| crystal | space group | functional | volume [Å³/atom] | lab value |
|---|---|---|---|---|
| AgCrMn3Se5 | No. 156 | r2SCAN | 23 | - |
| O5Rb4W | No. 79 | r2SCANh | 20 | - |
| Fe2O4Y | No. 166 | r2SCAN+rVV10 | 12 | - |
| LiY2AlSi2 | P-62m | r2SCAN | 20 | - |
| Fe4O5 | No. 1 | r2SCAN+U | 11 | Fe4O5 (Cmcm): volume 9.94 Å³/atom (diffraction) |
| LuRbS2 | No. 166 | PBE | 27 | volume 26.25 Å³/atom (293 K, diffraction) |
| Ba2KNbO5 | No. 5 | r2SCAN | 18 | - |
| LiGdSiSe4 | Pnma | r2SCAN | 26 | - |
| Fe4H | No. 121 | r2SCAN | 10 | - |
| Co3Li2 | No. 129 | PBEsol | 12 | - |
| Co3Ga | No. 194 | r2SCAN | 11 | - |
| BeAl2Se4 | I-4 | HSEsol | 22 | - |
| F2HP | No. 8 | r2SCAN+D4 | 15 | - |
| Ba2Cu4Th3S10 | Fmm2 | r2SCAN | 22 | - |
| Cl3HO4S2 | No. 2 | r2SCAN+rVV10 | 18 | - |
| As2Mn4Zr | No. 136 | PBEsol | 13 | - |